Computed values

r2SCAN run on orthorhombic CaNaAsO4 in Cmcm finished: bulk elastic modulus = 81 GPa
r2SCAN+rVV10 run on orthorhombic bismuth orthoniobate in Pnna finished: bulk elastic modulus = 95 GPa
r2SCAN run on monoclinic Ga2S3 in Cc finished: bulk elastic modulus = 39 GPa [measured: bulk modulus 49 GPa (powder, high-pressure X-ray diffraction data of Lai et al.)]
r2SCAN run on MnIr2 in Cm finished: bulk elastic modulus = 252 GPa
r2SCAN run on Li2GeS3 in P61 finished: bulk elastic modulus = 36 GPa
r2SCAN+rVV10 run on tetragonal UAgF6 in P4_2/mcm finished: bulk elastic modulus = 45 GPa
r2SCAN run on orthorhombic IrNi3 in Pnma finished: bulk elastic modulus = 244 GPa
r2SCAN run on cubic MoSBr in F-43m finished: bulk elastic modulus = 58 GPa
r2SCAN run on orthorhombic Ti3CAs in Cmcm finished: bulk elastic modulus = 173 GPa
r2SCAN+rVV10 run on hexagonal AlScB4 in P6/mmm finished: bulk elastic modulus = 199 GPa
r2SCAN run on Ba2P2Se6 in P21/c finished: bulk elastic modulus = 25 GPa
r2SCAN run on Ca3Ru4Ga4 in I-43m finished: bulk elastic modulus = 98 GPa
r2SCAN+rVV10 run on monoclinic Zr7ScN8 in C2/m finished: bulk elastic modulus = 262 GPa
r2SCAN+U run on monoclinic Cr2Ga2NiMgO8 in C2 finished: bulk elastic modulus = 207 GPa
r2SCAN run on triclinic Ti2FeMnO6 in P1 finished: bulk elastic modulus = 182 GPa
r2SCAN run on BaLa2(Te3O8)(TeO3)2 in C2/c finished: bulk elastic modulus = 49 GPa
r2SCAN run on HoPdAs in Pnma finished: bulk elastic modulus = 119 GPa
r2SCAN+rVV10 run on orthorhombic SnBa2Te5 in Pnma finished: bulk elastic modulus = 30 GPa
r2SCAN run on Chevrel-phase Mo6PrS8 finished: bulk elastic modulus = 91 GPa
r2SCAN run on orthorhombic Pr2TeO6 in P2_12_12_1 finished: bulk elastic modulus = 125 GPa
PBEsol run on orthorhombic IrNiZr in Imma finished: bulk elastic modulus = 231 GPa
r2SCAN run on VTc in Pm-3m finished: bulk elastic modulus = 273 GPa
r2SCAN run on cubic GeF3 in Fm-3m finished: bulk elastic modulus = 70 GPa
r2SCAN run on orthorhombic Ir3Co7 in Amm2 finished: bulk elastic modulus = 215 GPa